Calculations on GdPt₃ [Pm3̄m] with PBE yield a DOS within ~0.2 eV of EF of 0.667 states/eV per atom, a mean Fermi velocity ⟨vF⟩ of 4.169 10⁵ m/s, a spin polarization near the Fermi level of -2.53 % and a largest on-site spin moment of 6.938 μB.
With RPBE, we obtain for CoCu [P-6m2] a DOS within ~0.2 eV of EF of 0.950 states/eV per atom, a mean Fermi velocity ⟨vF⟩ of 3.253 10⁵ m/s, a spin polarization near the Fermi level of -65.11 % and a largest on-site spin moment of 1.568 μB.
Calculations on YPtGa₃ [I4̄m2] with PBE yield a DOS within ~0.2 eV of EF of 0.421 states/eV per atom.
With PBEsol, we obtain for θ-CuGa2 [P4/mmm] a DOS within ~0.2 eV of EF of 0.252 states/eV per atom and a mean Fermi velocity ⟨vF⟩ of 11.31 10⁵ m/s.
With PBEsol, we obtain for a (100)-oriented AgAuSn surface [I4mm] (9.2 Å thin film) (remark: doubtful) a DOS within ~0.2 eV of EF of 0.338 states/eV per atom.
With PBEsol, we obtain for a (110)-oriented TiTaSi₄ surface [F222] (8.3 Å thin film) a DOS within ~0.2 eV of EF of 0.546 states/eV per atom.
With rSCAN, we obtain for a (110)-oriented VAu₄ surface [I4/m] (4.6 Å thin film) a DOS within ~0.2 eV of EF of 0.476 states/eV per atom, a spin polarization near the Fermi level of 33.16 % and a largest on-site spin moment of 2.279 μB.
Calculations on a (100)-oriented Zr₂Ga surface [I4/mcm] (9.9 Å thin film) with r2SCAN yield a DOS within ~0.2 eV of EF of 0.890 states/eV per atom.
Measurements on MnBi (P63/mmc) find an ordered moment of 3.5 μB (single crystal, for Mn, 300 K, single-crystal neutron diffraction). Calculations on manganese bismuthide [P6₃/mmc] with PBE yield a DOS within ~0.2 eV of EF of 0.488 states/eV per atom, a mean Fermi velocity ⟨vF⟩ of 5.443 10⁵ m/s, a spin polarization near the Fermi level of 5.91 % and a largest on-site spin moment of 3.412 μB.
With WC, we obtain for a (001)-oriented rock-salt zirconium(IV) carbide surface [Fm3̄m] (11.8 Å thin film) a DOS within ~0.2 eV of EF of 0.174 states/eV per atom.
With r2SCAN, we obtain for a (110)-oriented L10 CoNi surface [P4/mmm] (5.1 Å thin film) a DOS within ~0.2 eV of EF of 0.923 states/eV per atom, a spin polarization near the Fermi level of -70.44 % and a largest on-site spin moment of 2.073 μB.
Calculations on L12 HfIr₃ with PBE yield a DOS within ~0.2 eV of EF of 0.675 states/eV per atom and a mean Fermi velocity ⟨vF⟩ of 5.080 10⁵ m/s.